{"formula": "Al₃GaTeSeS₂", "sg": "P1", "xc": "DFT (PBEsol)", "hole effective mass mh* harmonically averaged over directions [m_0]": 0.882, "mixing enthalpy with respect to Pm Al₄TeSeS₂ and Pm Ga₄TeSeS₂ [meV per atom]": -11.86}
{"formula": "Ta₂NbC₃", "sg": "P3̄m1", "case": "neutral carbon vacancy (next to 3 Nb and 3 Ta), 24-atom cell, chemical potentials of the pure elements", "xc": "DFT (PBEsol)", "formation enthalpy [eV]": 0.58}
{"formula": "Nb₄AsP₃", "sg": "Pmm2", "case": "substitutional tellurium impurity at the arsenic site, site fraction 1/4", "xc": "DFT (PBE)", "density of states within about 0.4 eV of the Fermi energy [states/eV per atom]": 0.293}
{"formula": "Cd₂ZnSSe₂", "sg": "I4̄m2", "xc": "PBE+D3", "remark": "doubtful: it includes the strain energy of another functional's geometry", "ΔHf [eV per atom]": -0.66}
{"formula": "Hf₂ZrTa₃N₆", "sg": "P3m1", "case": "substitutional phosphorus impurity at the nitrogen site (site 6 of 6), site fraction 1/24", "xc": "r2SCAN+rVV10", "substitution energy E_sub [eV]": 3.90}
{"formula": "Pt2Ga3", "case": "(0001) film, about 10 Å thick", "xc": "DFT (r2SCAN)", "density of states within about 0.2 eV of the Fermi energy [states/eV per atom]": 0.170}
{"formula": "SnSb2Se2Te2", "sg": "R3m", "case": "Al substituting for Sn, 1 in 4", "xc": "r2SCAN+rVV10", "cell length a [Å]": 4.165, "cell parameter along the c axis [Å]": 41.03, "mean dopant-site bond length (CN = 3) [Å]": 2.469, "relative change in mean atomic volume [%]": -1.927}
{"formula": "L12 MnNi₃(111) slab", "case": "8.1 Å slab", "xc": "DFT (LDA)", "net spin moment [μ_B/atom]": 1.13}
{"formula": "ZrTiSiGe", "sg": "P21/m", "case": "(010) surface, 5.6 Å film", "xc": "DFT (PBEsol)", "remark": "doubtful", "density of states within about 0.2 eV of the Fermi energy [states/eV per atom]": 0.418}
{"formula": "Sb2Se2Te", "sg": "R3m", "case": "sheet, 3 layers", "xc": "DFT (LDA)", "remark": "doubtful", "EA [eV]": 5.42}
{"formula": "orthorhombic tridymite (SiO2)", "sg": "C2221", "case": "(110) surface, 13.1 Å film", "xc": "HSE06@PBE", "ionization potential [eV]": 7.82, "measured": "SiO2 (amorphous): ionisation energy = 9.4 eV"}
{"formula": "cubic diamond (carbon)", "xc": "PET-OMat-S+D3(BJ) (machine-learned potential)", "cell volume per atom [Å^3/atom]": 5.6, "measured": "volume = 5.67 Å³/atom (323 K, diffraction)"}